Simulation summary

Ni3Fe5 [Cmm2], 12 GPa by PBEsol -> atomic volume 10.3 Å³/atom
Pb2ZrTiO6 [P4mm] by GW (G0W0@PBE) -> computed E_gap 3.57 eV
ordered Cs0.5Rb0.5SnI3 [P4/mmm] by PET-OMat-S+D3(BJ) (machine-learned potential) -> formation enthalpy -1.19 eV atom⁻¹
LaCuOS [P4/nmm] by PBEsol -> lowest zone-centre optic mode frequency (negative when imaginary) 69.64 cm⁻¹, mean electronic dielectric constant ε_∞ 7.700, static refractive index n(0) averaged over directions 2.775
ReWMo2O12 [I4mm], +2.4% uniaxial strain parallel to [001] by PBEsol -> atomic volume 13.9 Å³/atom
ordered Hf0.5Zr0.5O2 [P2_1], (010) in-plane biaxial strain of +1.5% by MACE-MPA-0 (machine-learned potential) -> atomic volume 11.8 Å³/atom
3R-InSe by HSE06@PBE -> computed smallest direct gap 0.854 eV; vs observed: smallest direct gap = 1.35 eV (rhombohedral)
Ga2AlN3 [P3m1], 3 GPa by PW91 -> computed E_gap 2.61 eV; vs observed: Ga2AlN3 (alloy, P63mc): band gap = 4.09 eV (film, photoluminescence peak)
ordered Zr0.25Ti0.75Si [Pm], [100]–[010] shear strain: +1.8% by PBE -> avg. NN distance r_NN 2.506 Å, shortest Zr–neighbor distance in the first coordination shell 2.639 Å, d_max from Zr to its first coordination shell 2.874 Å
orthorhombic CaBr2, (100) in-plane biaxial strain of +1.2% by B3LYP -> computed smallest direct gap 6.227 eV
SnPSe3 [P21/c], -1% uniaxial strain along [100] by LDA (remark: doubtful: the k-points may have missed a band edge, or a crossing of bands) -> conduction-band effective mass 0.54 m_e
δ′-NbN by PBE -> density of states N(E) averaged over approximately E_F ± 0.2 eV 0.205 states/eV per atom, mean magnitude of the group velocity on the Fermi surface 4.497 10⁵ m/s, ħω_p (directional average) 3.299 eV, ω_p (basal plane) 3.070 eV, c-axis unscreened plasma energy 3.715 eV, orientationally averaged ρλ figure of merit 21.89 10⁻¹⁶ Ω m²; vs observed: NbN (Fm-3m): plasma energy = 7.17 eV (film, 295 K, Drude-Lorentz fit to published optical spectra), plasma energy = 9.15 eV (film, Drude-Lorentz fit to a published dielectric function)